C20H10F2N2O2 (P-1): theory against experiment

Volume: calculated: r2SCAN+rVV10 10.19 Å³/atom | lab: 10.04 Å³/atom (300 K, diffraction)